Computed values

crystal & symmetry & case & functional & atomic volume [Å³ per atom] & experiment \\
\hline
NaAgF2 & P3m1 & - & PET-MAD-S 1.6 (machine-learned potential) & 13.4 & - \\
rock-salt AgBr & Fm-3m & - & PBE & 24.9 & volume 24.04 Å³/atom (diffraction) \\
tetragonal TiSiO$_4$ & I-4 & biaxially strained by -0.5% in the (110) plane & PET-OMat-S (machine-learned potential) & 20.9 & - \\
rhombohedral Ho$_{14}$Mn$_3$As$_{12}$ (holmium manganese arsenide) & R3 & - & PBE & 22.2 & - \\
tetragonal Cd$_2$ZnSe$_3$ (cadmium zinc selenide) & I-4m2 & biaxially strained by +3% in the (001) plane & PBE & 28.2 & - \\
trigonal Co$_5$Ag$_6$Cu intermetallic & P3m1 & biaxially strained by -3.6% in the (10-10) plane & EAM (force field) & 13.9 & - \\
tausonite (TiSrO$_3$) & - & biaxially strained by -0.75% in the (111) plane & PBEsol & 11.7 & unstrained TiSrO3 (Pm-3m): volume 11.85 Å³/atom (diffraction) \\
Co6Cd4B & P63/mmc & - & PBE & 14.7 & - \\